Computed values

- hexagonal Y₁₀Ge₃Te₃ (P6̄2m, No. 189): r²SCAN n(Te 5s) per atom summed over filled states 1.6, centroid of the occupied Te 5s PDOS (EF = 0) -12.94 eV, n(Te 5p) per atom summed over filled states 4.3, centroid of the occupied Te 5p PDOS (EF = 0) -4.79 eV
- monoclinic BiCrO₃ (C2/c, No. 15): HSE calculated minimum direct energy gap 3.12 eV, calculated band gap including spin-orbit coupling 2.63 eV; vs experiment: band gap 1.4 eV (monoclinic distorted perovskite, powder, soft X-ray emission and absorption)
- Rb2Hg2Te2Se (C2/m): r2SCAN+rVV10 energy above hull (E_hull) 41 meV per atom, cohesive energy per atom 2.26 eV per atom, crystal density 5.95 g/cm³, formation energy with SOC -0.710 eV per atom
- orthorhombic Y₅Pd₂In₄ (Pbam, No. 55): r²SCAN avg. Bader vol. (Y) 17.2 Å^3, avg. Bader vol. (Pd) 26.5 Å^3, avg. Bader vol. (In) 32.3 Å^3